r2SCAN run on α-dysprosium(III) sulfide finished: bulk elastic modulus = 87 GPa
r2SCAN run on ZrGaSn (Cmmm) finished: bulk elastic modulus = 93 GPa
r2SCAN run on TaRhO4 (No. 109) finished: bulk elastic modulus = 249 GPa
r2SCAN run on Ta3Ru2CuSn3 (Cc) finished: bulk elastic modulus = 164 GPa
LDA run on Pd4SrRb (No. 216) finished: bulk elastic modulus = 99 GPa
r2SCAN run on CsBe2F5 (P4132) finished: bulk elastic modulus = 25 GPa
r2SCAN run on Co2NbB (No. 63) finished: bulk elastic modulus = 234 GPa
r2SCAN run on BeSrO2 (No. 122) finished: bulk elastic modulus = 130 GPa
r2SCAN run on Mg4P6N12S (No. 217) finished: bulk elastic modulus = 153 GPa
r2SCAN run on Ti4YNd3O14 (No. 166) finished: bulk elastic modulus = 199 GPa
r2SCAN run on theta-copper dialuminide finished: bulk elastic modulus = 115 GPa; vs experimental value: bulk modulus 113.4 GPa (4.2 K, ultrasonic pulse-echo)
r2SCAN run on ceria (CeO2) (Fm-3m) finished: bulk elastic modulus = 192 GPa; vs experimental value: bulk modulus 220 GPa (fluorite)